Simulation summary

## AuTi₃N (Pm-3m, #221)
HISS results
remark: doubtful: the cells may be in different spin or electronic states, so their differences needn't come from the stated change
minimum optical phonon frequency ω_min at the Γ point (imaginary modes negative): 138.6 cm-1

## GdOH (P4/nmm, #129)
SevenNet-0 (machine-learned potential) results
remark: without LO-TO splitting
highest-frequency Γ mode without LO–TO splitting: 1079 cm-1

## IrPtMo₆ (Pm-3, #200)
PBEsol+DMFT results
largest long-lived d-shell local moment in the paramagnetic state: 0.117 μB
maximum short-time (τ = 0) d-shell moment: 1.770 μB
quasiparticle mass renormalisation: 1.123

## Bi₃Ba₆IBr₂ (C2/m, #12)
r2SCAN results
average distance from the Ba site to its 6 nearest neighbors: 3.562 angstrom

## IrCdF₆ (R-3, #148)
HSE06 results
maximum local spin moment: 0.632 μB

## ZnCd₂Mg₂Te₅ (R3m, #160)
PBEsol results
remark: without LO-TO splitting
highest-frequency Γ mode without LO–TO splitting: 277 cm-1

## GeCl3 (R-3)
rVV10 results
minimum optical phonon frequency ω_min at the Γ point (imaginary modes negative): 36.57 cm-1

## MgF2 (Pa-3)
PBEsol results
minimum optical phonon frequency ω_min at the Γ point (imaginary modes negative): 118.1 cm-1
directionally averaged lattice thermal conductivity κL at 300 K: 8.859 W/(m K)
average lattice thermal conductivity of the isotopically pure crystal at 300 K: 8.934 W/(m K)
measured: MgF2 (P42/mnm): thermal conductivity = 14.6 W/(m K) (polycrystal, Irtran 1)

## Co₄NiNb (F-43m, #216), on the lattice of NbRhCo4
LDA results
total magnetic moment per atom: 0.61 μB per atom

## NbTaHfC₃ (P4mm, #99)
PET-OMat-S (machine-learned potential) results
stiffness matrix element C44: 143.0 GPa
VRH Poisson's ratio: 0.238
polycrystalline longitudinal sound velocity: 6.619 km/s
speed of sound (shear waves, polycrystal): 3.882 km/s
Debye temperature derived from elastic moduli: 564.5 K

## GaCaH₅ (F-43m, #216)
MS2 results
computed minimum vertical band gap: 3.265 eV

## NiVSi (C2/m, #12), on the lattice of TaNiSi
HSE06 results
computed VBM–CBM gap: 0.00 eV

## Zn₃BeO₄ (P-4m2, #115)
MACE-MPA-0+D3(BJ) (machine-learned potential) results
average volume per atom: 10.6 Å^3/atom

## ZnLiAu₄Cd₂Ba₂ (C222, #21)
HSE06 results
average volume per atom: 25.1 Å^3/atom

## WSi₂ (Fmmm, #69)
vdW-DF3-opt1 results
mean density of states in a window of roughly ±0.4 eV centred on EF: 0.131 states/eV per atom

## HgBeS₂ (Cm, #8), +1.5% biaxial strain in the (001) plane, other dimensions held
r2SCAN+D3(BJ)-ATM results
ε∞ (isotropic average): 6.699
long-wavelength index of refraction (isotropic average): 2.588

## Co₃SnGe₂ (P6/mmm, #191)
PBEsol results
E_f: -0.29 eV atom⁻¹

## Mg₃NF₃ (Pm-3m, #221)
r2SCAN results
E_f: -2.86 eV atom⁻¹

## AlBN₂ (P-4m2, #115), +2% biaxial strain in the (001) plane
PBEsol results
average volume per atom: 8.2 Å^3/atom

## ThOHI (R-3m, #166)
LDA results
computed VBM–CBM gap: 2.56 eV

## HfRh2Zn (P4/mmm)
PBEsol results
minimum optical phonon frequency ω_min at the Γ point (imaginary modes negative): 133.0 cm-1
phonon-induced electrical resistivity parallel to the basal plane at 300 K: 13.20 μΩ·cm
ρph(300 K) along c: 9.803 μΩ·cm
EPC constant λ: 0.089
electron mean free path (EMFP) at 300 K: 33.79 nm

## KYSTe (R3m, #160)
LDA results
computed VBM–CBM gap: 1.31 eV

## MnNbTe₄ (P2/m, #10), on the lattice of IrMnTe4
HSE06 results
total magnetic moment per atom: 0.71 μB per atom

## rhombohedral NbLiO₃ (R3c, #161), -0.5% biaxial strain in the (0001) plane
r2SCAN results
remark: without LO-TO splitting
highest-frequency Γ mode without LO–TO splitting: 891 cm-1
measured: unstrained NbLiO3 (R-3): highest zone-centre phonon = 738 cm⁻¹ (powder, Raman scattering)